Simulation summary

Ta2PdS6 (C2/m) was studied in vdW-DF2, where its electronic density of states near the Fermi level (within about 0.4 eV) equals 0.110 states/eV per atom.
Sc2Bi (P4/nmm) was studied in r2SCAN meta-GGA, where its a-axis lattice constant equals 4.300 Å, its lattice parameter c equals 7.964 Å, its density equals 6.741 g/cm^3, its mean nearest-neighbour distance equals 3.019 Å and its Bi–neighbour distance averaged over the 9 closest atoms equals 3.087 Å.
BaAlP2O8 (P-3m1) was studied in TASK, where its computed E_gap equals 0.00 eV.
A substitutional cadmium impurity at the aluminum site in Sr2CaPt7Al2 (R-3m) (dopant: Cd, 12.5%) was studied in r²SCAN+SOC, where its electronic density of states near the Fermi level (within about 0.4 eV) equals 0.410 states/eV per atom.
Within DFT (PBEsol), a neutral phosphorus vacancy (site 2 of 5) in AlB5P5As (Pm) (24-atom supercell, referenced to the pure elements) (remark: doubtful: the cell, or its vacuum, may be too small for this result) is found to have a formation energy E_f of 4.79 eV.
CdZnPbGeAs4 (I-4) was studied in SG4, where its mixing energy relative to CdZnGe2As4 and CdZnPb2As4 in the I-4 structure equals 14.20 meV atom⁻¹.
The (010) surface of BaAu2GeTe4 (I222) (film 11.9 angstroms in thickness) was studied in HSE06 hybrid DFT, where its computed E_gap equals 1.40 eV.
Sr2Au3Ag (Cm) was studied in r²SCAN-L (remark: doubtful: it includes the strain energy of another functional's geometry), where its ΔE_f equals -0.66 eV per atom.
Within DFT-LDA, a substitutional ruthenium impurity at the rhodium site in ScZnRhO4 (Imma) (1 of 4 replaced) (remark: doubtful: it includes the strain energy of another functional's geometry) is found to have a ΔE_sub of 0.38 eV.
In the lab, SnSe (Fm-3m) shows a volume of 27.27 Å³/atom (diffraction). Within SevenNet-l3i5 (machine-learned potential), rock-salt SnSe (Fm-3m) is found to have a volume of 27.8 A^3/atom.
Mg4PdAg2Sn (C2/m) was studied in PET-OMAD-S (machine-learned potential), where its volume equals 18.3 A^3/atom.
Within r2SCAN meta-GGA, the (110) surface of WIr (P4/mmm) (film 11.7 angstroms in thickness) is found to have an electronic density of states near the Fermi level (within about 0.2 eV) of 0.644 states/eV per atom.
Within AM05, Y3Ge2 (P4/mbm) (remark: doubtful: it includes the strain energy of another functional's geometry) is found to have a ΔE_f of -0.86 eV per atom.
A substitutional magnesium impurity at the indium site in Pd2InSb (P-6m2) (1 of 8 replaced) was studied in optB88-vdW, where its electronic density of states near the Fermi level (within about 0.4 eV) equals 0.480 states/eV per atom.
Within HSE06 hybrid DFT, the (11-20) surface of SrPdNiZn (R3m) (film 6.4 angstroms in thickness) is found to have an electronic density of states near the Fermi level (within about 0.2 eV) of 0.467 states/eV per atom.
Within DFT-LDA, the (001) surface of CdGa2SnO6 (C2/c) (film 8.3 angstroms in thickness) is found to have a computed E_g (direct) of 0.703 eV.